First-principles data

| formula | space group | measured | functional | remark | E_form [eV/atom] |
|---|---|---|---|---|---|
| Ni₃Sn₄ | C2/m, monoclinic | formation enthalpy = -168 kJ/mol (solution calorimetry in liquid tin) | BEEF-vdW | - | -0.19 |
| LuCo₃ | R3̄m, rhombohedral | - | PET-OMATPES (a learned potential that was trained on r2SCAN), at its own relaxed structure and not DFT's | - | -0.20 |
| Co₂MnSn | Fm3̄m, cubic | formation enthalpy = -62.41 kJ/mol (powder, 298 K, high-temperature direct synthesis calorimetry) | DFT-HSE06 | - | -0.15 |
| CsYCdSe₃ | Cmcm, orthorhombic | - | HSE06+D3 | - | -1.59 |
| Re₂Al | I4/mmm, tetragonal | - | BLYP | - | -0.26 |
| disodium octaborate | P2₁/c, monoclinic | formation enthalpy = -5902.8 kJ/mol, or -2.6599 eV/atom (298 K) | BEEF-vdW, with its ensemble's spread | - | -2.40 |
| osmium dioxide | P4₂/mnm, tetragonal | formation enthalpy = -295 kJ/mol, or -1.019 eV/atom (tetragonal, 298 K) | optB88-vdW | - | -1.15 |
| Rb2Zn3(SeO3)4 | P21/c | - | revPBE | - | -1.12 |
| orthorhombic barium iodide | - | formation enthalpy = -2.02 eV/atom | MS2 | - | -1.93 |
| Au₂HfAl | Fm3̄m, cubic | - | r2SCAN-L | - | -0.42 |
| ammonium chloride | P4̄3m, cubic | NH4Cl (solid, Pm-3m): formation enthalpy = -314.4 kJ/mol (298 K) | B3LYP | - | -0.56 |
| YAg₂ | I4/mmm, tetragonal | formation enthalpy = -79.8 kJ/mol (high-temperature direct synthesis calorimetry) | HSE06+D3 | - | -0.34 |
| triniobium octabromide | R3̄m, rhombohedral | - | r2SCAN+D3 | - | -1.11 |
| spinel ZnCr₂Se₄ | - | - | r2SCAN+D3 | D3 may have made this false | -0.90 |
| rock-salt sodium fluoride | - | formation enthalpy = -136 kcal/mol (rock salt) | revPBE+D3 | - | -2.79 |
| rock-salt lanthanum phosphide | Fm3̄m, cubic | formation enthalpy = -72.2 kcal/mol (NaCl type) | HSEsol | - | -1.77 |
| ZrW2O8 | P213 | - | PBE+U | - | -2.63 |
| rhodochrosite (MnCO3) | R-3c | formation enthalpy = -882.8 kJ/mol (powder, 298 K, precipitated solid) | r2SCAN+D3 | D3 may have made this false | -1.78 |
| Hf₅Sn₃ | P6₃/mcm, hexagonal | - | optB86b-vdW | - | -0.40 |
| alpha-CdSO4 | Pmn21 | formation enthalpy = -926.17 kJ/mol, or -1.5999 eV/atom (298 K) | HSE06+D3 | - | -1.49 |
| hambergite (Be₂(BO₃)(OH)) | - | - | revPBE+D3 | - | -2.23 |
| double perovskite barium magnesium tungstate | Fm3̄m, cubic | - | LAK | - | -3.02 |
| tetragonal sodium thioantimonate | - | - | OFR2 | - | -0.83 |
| wurtzite CdSe | P63mc | formation enthalpy = -136 kJ/mol (hexagonal) | DFT-HSE06 | - | -0.76 |